RhPtPb4 (I422); DFT-PBE; volume per atom 23.7 A^3/atom
In4PAs2Sb (Cm), -2.25% biaxial strain in the (001) plane, other dimensions held; DFT-PBEsol; average nearest-neighbor distance 2.572 Å; shortest Sb–neighbor distance in the first coordination shell 2.716 Å; longest Sb bond length in the first coordination shell 2.749 Å
SnGeSeTe (Pm), +1.6% uniaxial strain along [010]; rev-vdW-DF2; elastic strain energy 0.916 meV/atom; uniaxial tensile stress (negative in compression) 0.670 GPa
orthorhombic KNbO3, initial space group Amm2; DFT-PBE; minimum optical phonon frequency ω_min at the Γ point (imaginary modes negative) 38.43 cm-1; orientationally averaged electronic relative permittivity ε_r,∞ 5.133; orientationally averaged refractive index in the long-wavelength limit 2.266; vs experimental value: electronic permittivity 4.69, refractive index 2.2 (single crystal, at 633 nm)
SnGe2Si5 (P3m1), under biaxial strain of +0.8% in the (0001) plane; DFT-PBEsol; electronic density of states near the Fermi level (within about 0.2 eV) 0.121 states/eV per atom
AlTaO4 (C2/c); DFT-PBEsol; hole effective mass (harmonic mean over directions) 0.966 m₀
KFeF4 (Cmcm); PBE+U; formation energy from the elements -2.87 eV atom⁻¹
Re2Se3Te (P3m1); PW91; electronic density of states near the Fermi level (within about 0.4 eV) 0.774 states/eV per atom; largest local magnetic moment (spin contribution) 0.003 μ_B
TiTaSiGe (Pmmm); DFT-PBE; volume per atom 16.0 A^3/atom
VSnS4 (Cmmm), under 1 GPa; SevenNet-0 (machine-learned potential); volume per atom 20.8 A^3/atom
HfZr4S10 (I4/m); SevenNet-0 (machine-learned potential); formation energy from the elements -1.39 eV atom⁻¹
In3GaAl2P6 (P3m1); GFN1-xTB (tight binding) (remark: without LO-TO splitting); highest-frequency Γ mode without LO–TO splitting 390 cm-1
GaAlN2 (Pm); SevenNet-0+D3(BJ) (machine-learned potential); formation energy from the elements -1.08 eV atom⁻¹
TiSnSe4 (P2/m); r²SCAN+rVV10 (remark: doubtful: it includes the strain energy of another functional's geometry); formation energy from the elements -0.80 eV atom⁻¹
BaPbRu2O6 (Imm2); MACE-MPA-0 (machine-learned potential); volume per atom 13.2 A^3/atom
wurtzite GaP, under biaxial strain of +1% in the (0001) plane; DFT-PBE (remark: doubtful); static relative permittivity 12.8; vs experimental value: unstrained GaP (zincblende, F-43m): static permittivity 11.1 (300 K)
HfTiVN3 (C2/c); DFT-PBE; calculated electronic band gap 0.00 eV
CoVS2Br2, sheet; DFT-PBE; net magnetic moment μ 0.33 μB/atom
LaAgTi2O6 (P4/mmm); HSEsol; calculated smallest valence-to-conduction band gap at the same k-point 3.533 eV
α-HGaO2, +1.5% uniaxial strain parallel to [010]; MACE-MPA-0 (machine-learned potential); volume per atom 8.6 A^3/atom; vs experimental value: unstrained HGaO2 (Pnma): volume 8.21 Å³/atom (303 K, diffraction)
ZrTi2PdSi4 (Pm); revPBE; electronic density of states near the Fermi level (within about 0.2 eV) 0.645 states/eV per atom
Hf2TiS3Se3, two-dimensional crystal; LAK; conduction band minimum below the vacuum level 5.23 eV
SnZr2MoS8 (P3m1); DFT (LDA) (remark: doubtful: it includes the strain energy of another functional's geometry); formation energy from the elements -1.12 eV atom⁻¹
YGaN2 (P3m1); DFT (LDA); B_0 138 GPa
SnCuO2 (Pm), under 1.5 GPa; DFT (r2SCAN); electronic density of states near the Fermi level (within about 0.2 eV) 0.247 states/eV per atom; Fermi velocity averaged over the Fermi surface 4.186 10⁵ m/s
Sr2TiBiO6 (P4/mmm); optB88-vdW; formation energy from the elements -2.71 eV atom⁻¹
MnHg2Te3 (Cm), sheared by +4.5% between the [010] and [001] axes; optB86b-vdW+U; net magnetic moment μ 0.00 μB/atom
Cd2TeSe (P-4m2), -4.5% equibiaxial strain in (001), other strain components zero; hybrid DFT (HSE06); calculated electronic band gap 1.41 eV
W3MoSe8 (Pmm2); PET-OMat-S+D3(BJ) (machine-learned potential); volume per atom 19.9 A^3/atom
HfZrNb2O8 (Pm), -1.5% uniaxial strain along [001]; DFT-PBE; calculated electronic band gap 0.00 eV
TiGeO4 (Cmmm), using the SiGeO4 cell parameters; DFT-PBE; calculated electronic band gap 1.53 eV
ZrTiN2 (P4/mmm); MACE-MPA-0 (machine-learned potential); minimum optical phonon frequency ω_min at the Γ point (imaginary modes negative) 143.7 cm-1